{"compound": "ordered PtCoGe0.5Si1.5", "space_group": "Pm, No. 6", "method": "WC", "remark": "doubtful: it includes the strain energy of another functional's geometry", "formation energy [eV per atom]": -0.62}
{"compound": "ordered Ga0.5Al0.5N", "space_group": "P3m1, No. 156", "system": "(0001) biaxial strain, ε = -2.4%", "method": "DFT-PBE", "strain normal to the (0001) plane [%]": 1.131}
{"compound": "CrI2", "space_group": "P21", "system": "+4.5% biaxial strain in the (010) plane", "method": "r²SCAN+D3(BJ)", "remark": "doubtful", "electron effective mass [electron masses]": 1.33}
{"compound": "β-Si3N4", "space_group": "P63/m", "system": "-1.5% uniaxial strain along [0001]", "method": "DFT-PBE", "calculated smallest direct gap [eV]": 4.696, "experiment": "unstrained Si3N4 (c (cubic), Fd-3m): band gap 4.8 eV"}
{"compound": "Sn2Na", "space_group": "I4/mmm, No. 139", "system": "constrained to the NaIn2 lattice", "method": "DFT-PBEsol", "mean distance to the nearest neighbour [Å]": 3.236, "mean distance from the Sn site to its 12 nearest neighbours [Å]": 3.289}
{"compound": "AlOs2Nb", "space_group": "Fm-3m, No. 225", "method": "DFT-PBE", "volume [Å³ per atom]": 15.0}
{"compound": "Ni4Co2FeMn", "space_group": "Pmm2, No. 25", "method": "AM05", "calculated band gap [eV]": 0.00}
{"compound": "CuNiRu2", "space_group": "R-3m, No. 166", "method": "PET-OMat-S (machine-learned potential)", "volume [Å³ per atom]": 12.8}
{"compound": "high tridymite (silica)", "system": "shear strain of +3% between the [1-100] and [11-20] directions", "method": "non-SCC DFTB (tight binding)", "energy relative to the unstrained cell [meV/atom]": 2.390, "shear stress [GPa]": 1.575}
{"compound": "Hf2SiO", "space_group": "R-3m, No. 166", "method": "DFT-PBEsol", "density [g/cm³]": 11.08, "mean distance to the nearest neighbour [Å]": 2.395, "lattice constant a [Å]": 3.450, "lattice constant c [Å]": 17.50, "mean distance from the Si site to its 6 nearest neighbours [Å]": 2.649}
{"compound": "ordered Sr0.5Ca0.5NbO3", "space_group": "P4/mmm, No. 123", "method": "DFT-PBEsol", "volume [Å³ per atom]": 13.0}
{"compound": "Sr2Ti2Sb2OF2", "space_group": "I4/mmm", "system": "+1.5% biaxial strain in the (001) plane", "method": "DFT-PBE", "volume [Å³ per atom]": 20.3}
{"compound": "MnTiO4", "space_group": "Cmmm, No. 65", "method": "SevenNet-l3i5 (machine-learned potential)", "shear modulus (Hill average) [GPa]": 87.68, "Young's modulus (Hill average) [GPa]": 231.7}
{"compound": "Ga2NP", "space_group": "P3m1, No. 156", "system": "(0001) biaxial strain, ε = -1%", "method": "WC", "calculated band gap [eV]": 0.00}
{"compound": "rock-salt magnesium sulfide", "space_group": "Fm-3m, No. 225", "system": "shear strain of +1.8% between the [001] and [110] directions", "method": "GW (G₀W₀@PBE)", "calculated smallest direct gap [eV]": 4.899}
{"compound": "tin monosulfide", "space_group": "Pnma, No. 62", "system": "[001] axis strained uniaxially by +1%", "method": "GW (G₀W₀@PBE)", "calculated smallest direct gap [eV]": 1.105, "experiment": "unstrained SnS (orthorhombic, Pnma): smallest direct gap 1.3 eV (bulk)"}
{"compound": "HfGe3O8", "space_group": "Cmmm, No. 65", "method": "PET-MAD-S 1.6 (machine-learned potential)", "volume [Å³ per atom]": 10.1}
{"compound": "ordered Hg0.5Cd0.5Se0.5Te0.5", "space_group": "R3m, No. 160", "system": "constrained to the HgZnSeTe lattice", "method": "RPBE", "remark": "doubtful", "shear modulus (Hill average) [GPa]": 8.36, "Young's modulus (Hill average) [GPa]": 23.83, "elastic constant C11 [GPa]": 69.92, "elastic constant C12 [GPa]": 48.24, "elastic constant C13 [GPa]": 42.59, "elastic constant C33 [GPa]": 73.50}
{"compound": "NbBiSi2", "space_group": "P63mc, No. 186", "method": "PBE+D3(BJ)", "calculated band gap [eV]": 0.00}
{"compound": "WReS3Se", "space_group": "P3m1, No. 156", "method": "LDA (VWN)", "remark": "doubtful", "spin polarisation near the Fermi level [%]": -10.00}
{"compound": "Sb2AlAs3", "space_group": "P3m1, No. 156", "method": "DFT (LDA)", "formation energy [eV per atom]": 0.06}
{"compound": "GaCuBr4", "system": "nanosheet, +4% in-plane biaxial strain", "method": "DFT-HSE06", "electron affinity [eV]": 4.49}
{"compound": "TiFe5O8", "space_group": "R-3m, No. 166", "system": "constrained to the Fe5NiO8 lattice", "method": "DFT-PBE", "largest spin moment on one atom [μB]": 3.494}
{"compound": "Ta2O5", "space_group": "Pmm2", "method": "HSE06@PBE", "calculated band gap [eV]": 3.87, "experiment": "Ta2O5 (phase not stated): band gap 3.9 eV"}
{"compound": "HgB2TiO6", "space_group": "R-3, No. 148", "system": "+1.5% (0001) biaxial strain, out-of-plane dimension fixed", "method": "MACE-MPA-0 (machine-learned potential)", "energy relative to the unstrained cell [meV/atom]": 5.070, "mean in-plane stress, positive in tension [GPa]": 4.819}
{"compound": "In3PSb2", "space_group": "I-4m2, No. 119", "system": "+1.5% (001) biaxial strain, out-of-plane dimension fixed", "method": "DFT-PBE", "lowest optical phonon at the zone centre (negative if imaginary) [cm⁻¹]": 38.08}
{"compound": "SiGe2C", "space_group": "P-4m2, No. 115", "method": "PET-MAD-S 1.6 (machine-learned potential)", "remark": "without LO-TO splitting", "highest zone-center phonon [cm⁻¹]": 586}
{"compound": "ZrTaGe2", "space_group": "Pmm2", "method": "DFT-PBEsol", "lattice constant a [Å]": 3.055, "lattice constant b [Å]": 4.318, "lattice constant c [Å]": 5.358, "density [g/cm³]": 9.807, "mean distance to the nearest neighbour [Å]": 2.775, "shortest distance from Zr to its first shell of neighbours [Å]": 2.823}
{"compound": "fluorite cadmium fluoride", "space_group": "Fm-3m, No. 225", "system": "[110] axis strained uniaxially by -4.5%", "method": "DFT-PBEsol", "volume [Å³ per atom]": 13.0, "experiment": "unstrained CdF2 (Fm-3m): volume 13.03 Å³/atom (diffraction)"}
{"compound": "ordered Zr0.5Ti0.5O2", "space_group": "I-4m2, No. 119", "system": "-3% (001) biaxial strain, out-of-plane dimension fixed", "method": "DFT-PBE", "energy relative to the unstrained cell [meV/atom]": 34.53, "mean in-plane stress, positive in tension [GPa]": -15.10}
{"compound": "sodium bromide", "space_group": "Fm-3m, No. 225", "system": "constrained to the AgBr lattice", "method": "DFT-r2SCAN", "electron effective mass [electron masses]": 0.32}
{"compound": "Sn2LaNaO6", "space_group": "Fm-3m, No. 225", "method": "PBE0@PBE", "calculated band gap [eV]": 3.71}